CaTe<sub>2</sub> (space group #205)
functional: HSE
V/N: 36.2 Å³/atom

ZnGe2Se (space group R3m)
functional: r2SCAN+rVV10
V/N: 22.7 Å³/atom

W4Re3Ru (space group Im-3m)
functional: HSE
V/N: 15.2 Å³/atom

AgMgBeAlTe4 (space group I-4)
functional: r2SCAN+rVV10
V/N: 28.8 Å³/atom

KHgI<sub>3</sub> (potassium triiodomercurate(II)) (space group #33)
functional: r2SCAN+rVV10
V/N: 40.6 Å³/atom
measured: volume 46.80 Å³/atom (diffraction)

Nb<sub>4</sub>Ti<sub>4</sub>Pb<sub>3</sub>Ba<sub>4</sub>O<sub>24</sub> (space group #166)
functional: r²SCAN
V/N: 13.2 Å³/atom

Mo<sub>2</sub>WSe<sub>2</sub>S<sub>4</sub> (space group #63)
functional: HSE06+D3
V/N: 17.4 Å³/atom

Ga<sub>2</sub>GeS (space group #122)
functional: r2SCANh
V/N: 21.9 Å³/atom